Calculated properties

We ran BLYP on Ge(Si) in Cu2MgSiTe4 (I-42m, No. 121) (1 in 4) and found that its calculated widest band gap in the vicinity of the Fermi level is 0.437 eV and its calculated highest occupied to lowest unoccupied eigenvalue gap is 0.437 eV.

We ran r2SCAN+D4 on BrILi2 (110) (I-42d, No. 122) (6.4 Å film) (remark: doubtful: it includes the strain energy of another functional's geometry) and found that its E_surf is 0.2 J m-2.

Measurements on Cu2ZnGeSe4 (stannite, I-42m) find a density of 5.48 g/cm³ (pycnometry). We ran GGA-PBEsol on Cu2ZnGeSe4 (C2) and found that its a-axis length is 7.880 Å, its lattice constant b is 11.06 Å, its length of lattice vector c is 5.573 Å, its crystal density is 5.618 g cm⁻³, its average nearest-neighbor distance is 2.389 Å and its average distance d_avg from Ge to the 4 nearest atoms is 2.422 Å.

When V(Cl)^× in Cl2I4Rb2Th (C2/m, No. 12) (36-atom cell, from the pure elements) is calculated with HSE06 hybrid DFT (remark: doubtful: it includes the strain energy of another functional's geometry), the defect formation enthalpy ΔH_f is 4.4 eV.

When I-site Ti (site 2 of 4) in NaAuI4O12 (P1) (sublattice concentration 1/8) is calculated with GGA-PBEsol, the net spin magnetization integrated over the cell is 1 μ_B and the maximum spin magnetic moment on a single atom is 0.210 μ_B.

When Bi(Ge) (next to 1 Ge and 3 Si) in GeSi2 (Amm2, No. 38) (1 in 12) is calculated with r2SCAN meta-GGA, the a-axis length is 12.95 Å, the lattice constant b is 3.939 Å, the length of lattice vector c is 10.88 Å, the average distance from the dopant site to its 4 nearest neighbors is 2.666 Å and the relative change in mean atomic volume is 2.411 %.

When Ag(Cu)^× (site 1 of 3) in Ag2CaCu9 (C2/m, No. 12) (36-atom cell, from the pure elements) is calculated with r2SCAN+SOC (remark: doubtful: it includes the strain energy of another functional's geometry), the defect formation enthalpy ΔH_f is 0.4 eV.

In experiments on GaP (F-43m), the work function is 4.8 eV. When rock-salt GaP (001) (10.2 Å film) is calculated with PBEsol+D3(BJ), the work function Φ is 4.7 eV.

We ran r2SCAN meta-GGA on BaSr3Ta4Ir4 (I4mm) and found that its crystal density is 9.978 g cm⁻³, its average nearest-neighbor distance is 2.881 Å, its a-axis length is 6.410 Å, its length of lattice vector c is 15.33 Å, its average distance d_avg from Sr to the 14 nearest atoms is 3.675 Å and its average distance d_avg from Ba to the 14 nearest atoms is 3.715 Å.

When In3La10Sb3 (P-62m, No. 189) is calculated with DFT-LDA, the density of states within about 0.4 eV of the Fermi energy is 1.171 states/eV per atom.

When GaAl4Sb5 (I-4m2) is calculated with GGA-PBEsol, the hole effective mass m_h* harmonically averaged over directions is 0.144 mₑ, the Hill-averaged shear modulus G_H is 29.28 GPa, the Young's modulus E in the Hill approximation is 74.28 GPa, the elastic tensor component C11 is 97.90 GPa and the elastic tensor component C12 is 22.76 GPa.

When V(S)^× in 2H-CrS2 (P63/mmc, No. 194) (24-atom cell) is calculated with rVV10 (remark: doubtful: the moment doesn't fit the electron count, so bands are partly filled on this k-mesh), the net spin magnetization integrated over the cell is 2.125 μ_B and the maximum spin magnetic moment on a single atom is 0.972 μ_B.

We ran GGA-PBEsol on Hf4N4Nb (001) (I4/m, No. 87) (4.5 Å film) and found that its E_surf is 1.9 J m-2.

We ran PET-OMat-S+D3(BJ) (machine-learned potential) on a neutral K vacancy (16-fold site) in KGa3 (F222) (24-atom cell, K-rich) and found that its defect formation enthalpy ΔH_f is 1.0 eV.

In experiments on CuInS2 (roquesite, I-42d), the density is 4.8 g/cm³. We ran r2SCAN meta-GGA on CuInS2 (R3m) and found that its a-axis length is 3.918 Å, its length of lattice vector c is 19.16 Å, its crystal density is 4.740 g cm⁻³, its average nearest-neighbor distance is 2.351 Å and its minimum nearest-neighbour distance is 2.303 Å.

When Mn(Ag) (site 2 of 4) in Ag4Ge2HgS7 (Cc, No. 9) (1 in 8) is calculated with r2SCAN meta-GGA, the a-axis length is 18.05 Å, the lattice constant b is 6.794 Å, the length of lattice vector c is 10.41 Å, the average distance from the dopant site to its 4 nearest neighbors is 2.402 Å and the relative change in mean atomic volume is 0.409 %.

When As5Ga8Sb3 (Pmm2, No. 25) is calculated with r2SCAN-L, the calculated highest occupied to lowest unoccupied eigenvalue gap is 0.163 eV.

We ran PBEsol+DMFT on Al2Mn4TaTi (P4/mmm, No. 123) and found that its largest persistent d-electron local moment in the paramagnet is 1.114 μ_B, its largest instantaneous d-shell moment m_inst is 2.189 μ_B and its m*/m_band is 2.313.

We ran HISS on In3Ga2As3Sb2 (Imm2) and found that its calculated E_gap is 0.5 eV.

We ran optB88-vdW on CrSe8Ta3 (P-6m2, No. 187) (remark: not the ground state) and found that its density of states within about 0.4 eV of the Fermi energy is 0.664 states/eV per atom, its spin polarization ratio near the Fermi energy is 14.49 % and its maximum spin magnetic moment on a single atom is 2.398 μ_B.

When Cr12Fe2Ru (I4/m, No. 87) is calculated with GGA-PBEsol, the V/N is 11 Å^3/atom.

We ran GGA-PBEsol on Ba2MgO6Se (Fm-3m, No. 225) (remark: doubtful) and found that its hole effective mass m_h* harmonically averaged over directions is 1.322 mₑ.

We ran r2SCAN meta-GGA on CdPb2S4Sn (Pmm2, No. 25) and found that its a-axis length is 4.067 Å, its lattice constant b is 5.865 Å and its length of lattice vector c is 8.222 Å.

When Y substituting for Hf in HfZr3STe7 (P3m1) (1 in 4) is calculated with SOGGA, the density of states within about 0.4 eV of the Fermi energy is 0.288 states/eV per atom.

We ran GGA-PBEsol on a neutral Se vacancy (site 1 of 2) in Cd4SSe3 (C2/m) (32-atom cell) (remark: doubtful: it relaxed to a cell whose proportions differ from the given one's by over 8%) and found that its density of states within about 0.4 eV of the Fermi energy is 0.109 states/eV per atom.

When B6CrHf2 (P-31m, No. 162) is calculated with r2SCAN meta-GGA, the a-axis length is 5.344 Å and the length of lattice vector c is 3.394 Å.

When NbRh2Al (P4/mmm) is calculated with GGA-PBEsol, the bulk modulus B is 229 GPa.

In the lab, LiO3Ta (R3c) shows a volume of 10.56 Å³/atom (diffraction). When ferroelectric LiO3Ta (R3c, No. 161) is calculated with r2SCAN50, the V/N is 10 Å^3/atom.

When a sheet of MoNCl3 (P-1) (1 layer) is calculated with vdW-DF2, the E_vac − E_VBM is 7.8 eV.

When AgCNS (C2/c) is measured, the band gap is 3.4 eV (powder, nanostructure, diffuse reflectance). When Sb(S) in AgCNS (Pnnm, No. 58) (1 in 16) is calculated with HSE06 hybrid DFT, the calculated widest band gap in the vicinity of the Fermi level is 1.961 eV, the calculated highest occupied to lowest unoccupied eigenvalue gap is 0.915 eV, the net spin magnetization integrated over the cell is 1 μ_B and the maximum spin magnetic moment on a single atom is 0.134 μ_B.

When Co4Ni4PdPt4 (I4/m, No. 87) is calculated with PET-OMat-S (machine-learned potential), the bulk modulus B is 185 GPa.

We ran HSE06 hybrid DFT on Cu substituting for Ni (site 1 of 4) in MgSc3Ni8 (Cm) (1 in 24) and found that its density of states within about 0.4 eV of the Fermi energy is 0.487 states/eV per atom.